Simulation summary

1. Sc3GaN (Pm-3m, No. 221): MACE-MPA-0 (machine-learned potential) average volume per atom 16.8 Å^3/atom
2. Nb3ReS4Se4 (P3m1), -2% biaxial strain in the (0001) plane: PBE+D3(BJ) average volume per atom 18.8 Å^3/atom
3. NiCu4 (C2/m), +1% biaxial strain in the (100) plane: MEAM (force field) average volume per atom 11.7 Å^3/atom
4. Zr5CuSn3 (P6_3/mcm, No. 193), under uniaxial strain of +1.5% in the [0001] direction: PET-OMat-S (machine-learned potential) average volume per atom 21.5 Å^3/atom
5. GeBi2S2Te2 (R3m, No. 160), at a pressure of 1.5 GPa: rVV10 average volume per atom 28.0 Å^3/atom
6. Cs2SnBr2I4 (Imm2, No. 44), under uniaxial strain of +1.6% in the [001] direction: DFT-PBE average volume per atom 46.3 Å^3/atom
7. AlB6N4P3 (Cm, No. 8): DFT-PBEsol average volume per atom 8.6 Å^3/atom
8. PdAu2Ag2Sb (P-4m2, No. 115): DFT (LDA) average volume per atom 19.9 Å^3/atom
9. PbSn4Se5 (I4/mmm): DFT-PBE average volume per atom 28.6 Å^3/atom
10. PbBiGaTe4 (I-4m2): PET-MAD-S 1.6 (machine-learned potential) average volume per atom 34.7 Å^3/atom
11. MgV2O6 (C2/m, No. 12): vdW-DF average volume per atom 13.8 Å^3/atom; vs measured: volume 11.28 Å³/atom (diffraction)
12. Zr3Ag3Hg2 (Pmm2, No. 25), at a pressure of 4 GPa: PET-MAD-S 1.6 (machine-learned potential) average volume per atom 19.4 Å^3/atom
13. NaSbF4 (R-3m, No. 166): DFT-PBE average volume per atom 14.8 Å^3/atom; vs measured: NaSbF4 (P21/c): volume 15.89 Å³/atom (diffraction)
14. FePd (P6_3/mmc, No. 194): MEAM (force field) average volume per atom 13.6 Å^3/atom
15. InHF2 (P4/mmm, No. 123), under biaxial strain of -2.4% in the (001) plane: DFT-PBEsol average volume per atom 15.6 Å^3/atom
16. Sc5Al2N7 (R-3m, No. 166), under uniaxial strain of -2% in the [0001] direction: PET-MAD-S 1.6 (machine-learned potential) average volume per atom 10.3 Å^3/atom